DFT (r2SCAN) predicts that a nanosheet of ZrTiS4 has an E_vac − E_VBM of 6.47 eV.
hybrid DFT (HSE06) predicts that the (100) surface of BaZn2AlSn (I4mm) (9.2 Å film) (remark: doubtful: it includes the strain energy of another functional's geometry) has a surface energy per unit area of 0.76 J m-2.
DFT (PBEsol) predicts that CrCoPt2 (P4/mmm) (remark: doubtful) has a lattice parameter along the a axis of 3.790 Å and a cell length c of 3.680 Å. In experiments on it, a = 3.819, c = 3.746 Å (diffraction).
DD-r2SCANH predicts that Ba replacing La in NaLaC2O6 (Pmc2_1) (on 1 of 4 sublattice sites) has a calculated width of the largest electronic gap close to E_F of 6.346 eV, a calculated E_LUMO − E_HOMO of 1.546 eV, a net μ_spin per cell of 1 μB and a largest local magnetic moment (spin contribution) of 0.277 μB.
DFT (r2SCAN) predicts that the (11-20) surface of Y2PdSe (R-3m) (thickness t = 5.9 Å) has a surface energy per unit area of 1.10 J m-2.
PET-OMAD-S+D3(BJ) (machine-learned potential) gives ZrSe5 (Cmcm) a ΔE_f of -0.69 eV atom⁻¹.
optB88-vdW gives Ca replacing Sr (14-fold site) in Sr5Bi2O2 (P4/mmm) (on 1 of 20 sublattice sites) a calculated width of the largest electronic gap close to E_F of 0.674 eV and a calculated E_LUMO − E_HOMO of 0.674 eV.
DFT (r2SCAN) gives the (0001) surface of VIr3 (P6_3/mmc) (thickness t = 4.3 Å) a DOS near E_F (about ±0.2 eV) of 1.226 states/eV per atom.
mBEEF gives Pt5NiGe3 (Cm) a DOS near E_F (about ±0.4 eV) of 0.278 states/eV per atom.
PET-OMat-S+D3(BJ) (machine-learned potential) gives CoIr3Sb4P4 (P1) a v_t (polycrystal) of 3.016 km/s and a Debye characteristic temperature from elastic data of 382.1 K.
DFT (PBEsol) predicts that Sc15WSi32 (P1) has a DOS near E_F (about ±0.4 eV) of 0.358 states/eV per atom.
hybrid DFT (HSE06) gives the (100) surface of Ti2RuCoSi2 (Pmn2_1) (thickness t = 7.6 Å) a work function Φ of 4.39 eV.
DFT (r2SCAN) predicts that As substituting for Se (next to 2 Ac, 3 Rb and 1 Y) in Rb2AcYSe4 (P2/m) (1 in 16) has a net μ_spin per cell of 0.999 μB and a largest local magnetic moment (spin contribution) of 0.337 μB.
rigid-ion Morse (force field) predicts that Ba2Zr3O8 (C2/m) has a K_0 of 93 GPa.
DFT (PBEsol) gives the (110) surface of Hf4NiGe4 (C2/m) (13.8 Å film) a calculated band gap of 0.00 eV.
hybrid DFT (HSE06) predicts that the (11-20) surface of NaIBr2 (P6_3/mmc) (thickness t = 9.2 Å) has a surface energy per unit area of 0.08 J m-2.